Calculated properties

## Mg2Hg2STe3 (Pmm2)
HSE06 results
V/N: 31.7 Å³ per atom

## ZnPt2In (Pmm2)
HSEsol results
V/N: 15.6 Å³ per atom

## Mo4Rh3Pt (Cmm2)
optB86b-vdW results
V/N: 14.6 Å³ per atom

## NiCu4 (I4/m), -1.2% biaxial strain in the (001) plane
r²SCAN results
V/N: 11.1 Å³ per atom

## FeMn4Ni4 (I4/mmm)
PBEsol results
remark: not the ground state; doubtful
V/N: 10.4 Å³ per atom

## D022 VNi3, uniaxial strain ε = +1.6% along [001]
MEAM (force field) results
V/N: 12.1 Å³ per atom
measured: unstrained VNi3 (I4/mmm): volume = 11.14 Å³/atom (diffraction)

## SrCd5 (P6/mmm)
SOGGA11 results
remark: doubtful: it relaxed to a cell whose proportions differ from the given one's by over 8%
V/N: 29.0 Å³ per atom

## ordered Ta0.25Nb0.75 (Cmcm)
MACE-MPA-0 (machine-learned potential) results
V/N: 18.3 Å³ per atom

## Zn2ZrO4 (Imma)
rigid-ion Morse (force field) results
V/N: 11.7 Å³ per atom

## YAl2 (P6/mmm), -1% biaxial strain in the (0001) plane
PBEsol results
V/N: 20.3 Å³ per atom

## BaPdSi3 (I4mm)
HSE06 results
V/N: 19.7 Å³ per atom

## YSi2Ge2 (P-3m1)
MACE-MPA-0 (machine-learned potential) results
V/N: 20.4 Å³ per atom

## MgLa2TiO6 (C2/m)
r2SCAN+D3(BJ)-ATM results
V/N: 12.1 Å³ per atom
measured: MgLa2TiO6 (P21/c): volume = 12.10 Å³/atom (diffraction)

## CsRbK2Se2 (P4mm)
r2SCAN+D3(BJ) results
V/N: 37.6 Å³ per atom

## MoWB (Cmcm)
r²SCAN results
V/N: 12.2 Å³ per atom

## Zr2MnVPt4 (Cmmm)
PBEsol results
remark: doubtful
V/N: 15.7 Å³ per atom

## CsKBr2 (R-3m)
HSE12 results
V/N: 42.8 Å³ per atom

## CsRbHgO2 (I4mm)
HSE06 results
V/N: 27.3 Å³ per atom

## monoclinic copper germanium sulphide (Cc), +1.5% isotropic strain within the (001) plane
r²SCAN results
V/N: 18.6 Å³ per atom

## MgCdZn3S5 (R3m)
r²SCAN results
V/N: 21.3 Å³ per atom

## Be2Zn3CdSe2Te4 (C2)
HSE06 results
V/N: 25.6 Å³ per atom

## GaAl3SeTe5 (Pm)
rVV10 results
V/N: 30.1 Å³ per atom

## Hg4Be3Se2Te5 (R3m)
PET-OMat-S (machine-learned potential) results
V/N: 28.8 Å³ per atom

## BaPtAs (P-6m2)
HSE06 results
V/N: 26.0 Å³ per atom